Calculated properties

## ScIr₃Si₇ (R-3c)
r2SCAN results
pressure dependence ∂νi/∂P of the highest-frequency vibration: 3.7 cm-1/GPa
γi of the highest-frequency mode: 1.59
smallest Gruneisen parameter of phonon modes at 50 cm-1 and above: 0.46
bulk modulus (K): 195 GPa

## barium gallate (Ama2)
r2SCAN results
pressure dependence ∂νi/∂P of the highest-frequency vibration: 6.0 cm-1/GPa
γi of the highest-frequency mode: 0.60
smallest Gruneisen parameter of phonon modes at 50 cm-1 and above: -0.25
bulk modulus (K): 81 GPa

## M-type lutetium orthotantalate
r2SCAN results
pressure dependence ∂νi/∂P of the highest-frequency vibration: 2.9 cm-1/GPa
γi of the highest-frequency mode: 0.60
smallest Gruneisen parameter of phonon modes at 50 cm-1 and above: -0.25
bulk modulus (K): 172 GPa

## ordered TiGe₀.₅Si₁.₅ (C222₁)
r2SCAN results
pressure dependence ∂νi/∂P of the highest-frequency vibration: 4.7 cm-1/GPa
γi of the highest-frequency mode: 1.56
smallest Gruneisen parameter of phonon modes at 50 cm-1 and above: 0.3
bulk modulus (K): 139 GPa

## cubic lanthanum aluminium oxide (Pm-3m)
r2SCAN results
pressure dependence ∂νi/∂P of the highest-frequency vibration: 6.0 cm-1/GPa
γi of the highest-frequency mode: 1.91
smallest Gruneisen parameter of phonon modes at 50 cm-1 and above: 1.18
bulk modulus (K): 212 GPa
experiment: LaAlO3 (R-3c): bulk modulus = 190 GPa

## nickel(II) chromate (Cmcm)
r2SCAN+U results
pressure dependence ∂νi/∂P of the highest-frequency vibration: 2.0 cm-1/GPa
γi of the highest-frequency mode: 0.16
smallest Gruneisen parameter of phonon modes at 50 cm-1 and above: 0.01
bulk modulus (K): 79 GPa

## SmCu3Fe4O12 (Im-3)
r2SCAN+U results
pressure dependence ∂νi/∂P of the highest-frequency vibration: 4.2 cm-1/GPa
γi of the highest-frequency mode: 1.48
smallest Gruneisen parameter of phonon modes at 50 cm-1 and above: 0.2
bulk modulus (K): 210 GPa

## SrSn(PO₄)₂ (C2/c)
r2SCAN results
pressure dependence ∂νi/∂P of the highest-frequency vibration: 4.6 cm-1/GPa
γi of the highest-frequency mode: 0.26
smallest Gruneisen parameter of phonon modes at 50 cm-1 and above: -0.2
bulk modulus (K): 67 GPa

## Hf₆ON (R-3)
r2SCAN results
pressure dependence ∂νi/∂P of the highest-frequency vibration: 4.4 cm-1/GPa
γi of the highest-frequency mode: 1.32
smallest Gruneisen parameter of phonon modes at 50 cm-1 and above: 0.8
bulk modulus (K): 159 GPa

## ordered Mg₀.₇₅Hg₀.₂₅Te (P-43m)
r2SCAN+rVV10 results
pressure dependence ∂νi/∂P of the highest-frequency vibration: 8.6 cm-1/GPa
γi of the highest-frequency mode: 1.26
smallest Gruneisen parameter of phonon modes at 50 cm-1 and above: -2.5
bulk modulus (K): 40 GPa

## pseudowollastonite-type SrGeO3 (C2/c)
r2SCAN results
pressure dependence ∂νi/∂P of the highest-frequency vibration: 6.9 cm-1/GPa
γi of the highest-frequency mode: 0.53
smallest Gruneisen parameter of phonon modes at 50 cm-1 and above: 0.07
bulk modulus (K): 68 GPa
experiment: SrGeO3 (Pm-3m): bulk modulus = 203 GPa (powder, synchrotron X-ray diffraction at 22-55 GPa)

## HfSn₂ (P6₂22)
r2SCAN results
pressure dependence ∂νi/∂P of the highest-frequency vibration: 2.8 cm-1/GPa
γi of the highest-frequency mode: 1.66
smallest Gruneisen parameter of phonon modes at 50 cm-1 and above: 1.4
bulk modulus (K): 101 GPa

## Nb₁₀Ga₆C (P-31m)
r2SCAN results
pressure dependence ∂νi/∂P of the highest-frequency vibration: 3.2 cm-1/GPa
γi of the highest-frequency mode: 1.09
smallest Gruneisen parameter of phonon modes at 50 cm-1 and above: 0.97
bulk modulus (K): 180 GPa

## D019 Mn₃Ge
r2SCAN results
remark: In frozen waves, with the same functional and other k-points, the mode nearest to the one at 105 cm⁻¹ lies at 118, so that frequency is doubtful; In frozen waves, with the same functional and other k-points, the mode nearest to the one at 132 cm⁻¹ lies at 144, so that frequency is doubtful
pressure dependence ∂νi/∂P of the highest-frequency vibration: 5.0 cm-1/GPa
γi of the highest-frequency mode: 1.35
bulk modulus (K): 71 GPa
experiment: bulk modulus = 66 GPa (hexagonal, resonant ultrasound spectroscopy)

## Ba₂Nb₅O₉ (P4/mmm)
r2SCAN results
pressure dependence ∂νi/∂P of the highest-frequency vibration: 7.2 cm-1/GPa
γi of the highest-frequency mode: 2.21
smallest Gruneisen parameter of phonon modes at 50 cm-1 and above: -0.85
bulk modulus (K): 192 GPa

## MgRuO₄ (P2/c)
r2SCAN results
pressure dependence ∂νi/∂P of the highest-frequency vibration: 5.2 cm-1/GPa
γi of the highest-frequency mode: 0.91
smallest Gruneisen parameter of phonon modes at 50 cm-1 and above: -1.45
bulk modulus (K): 144 GPa

## valentinite (antimony sesquioxide)
r2SCAN results
pressure dependence ∂νi/∂P of the highest-frequency vibration: -6.5 cm-1/GPa
γi of the highest-frequency mode: -0.20
smallest Gruneisen parameter of phonon modes at 50 cm-1 and above: -1.2
bulk modulus (K): 22 GPa
experiment: bulk modulus = 27 GPa (powder, high-pressure X-ray diffraction)

## Ba₇Ti₂Ta₄O₂₁ (R-3m)
r2SCAN results
pressure dependence ∂νi/∂P of the highest-frequency vibration: 4.1 cm-1/GPa
γi of the highest-frequency mode: 0.60
smallest Gruneisen parameter of phonon modes at 50 cm-1 and above: 0.53
bulk modulus (K): 128 GPa

## Ho(CH₃ON)₂(HCO₂)₃ (C2)
r2SCAN results
pressure dependence ∂νi/∂P of the highest-frequency vibration: 5.3 cm-1/GPa
γi of the highest-frequency mode: 0.06
bulk modulus (K): 38 GPa

## alpha-stannous sulfide
r2SCAN+rVV10 results
pressure dependence ∂νi/∂P of the highest-frequency vibration: 0.5 cm-1/GPa
γi of the highest-frequency mode: 0.05
smallest Gruneisen parameter of phonon modes at 50 cm-1 and above: -0.84
bulk modulus (K): 31 GPa
experiment: bulk modulus = 38.68 GPa (polycrystal, 97% dense, ultrasonic speeds)

## C12A7:e- (I-43d)
r2SCAN results
pressure dependence ∂νi/∂P of the highest-frequency vibration: 8.5 cm-1/GPa
γi of the highest-frequency mode: 0.96
smallest Gruneisen parameter of phonon modes at 50 cm-1 and above: -2.8
bulk modulus (K): 105 GPa

## samarium oxide chloride (P4/nmm)
r2SCAN results
pressure dependence ∂νi/∂P of the highest-frequency vibration: 5.0 cm-1/GPa
γi of the highest-frequency mode: 0.83
smallest Gruneisen parameter of phonon modes at 50 cm-1 and above: 0.58
bulk modulus (K): 83 GPa

## L10 iron palladium
r2SCAN results
pressure dependence ∂νi/∂P of the highest-frequency vibration: 3.2 cm-1/GPa
γi of the highest-frequency mode: 2.32
smallest Gruneisen parameter of phonon modes at 50 cm-1 and above: 2.2
bulk modulus (K): 179 GPa

## LaCo2As2 (I4/mmm)
r2SCAN results
pressure dependence ∂νi/∂P of the highest-frequency vibration: 3.0 cm-1/GPa
γi of the highest-frequency mode: 1.03
smallest Gruneisen parameter of phonon modes at 50 cm-1 and above: 0.65
bulk modulus (K): 94 GPa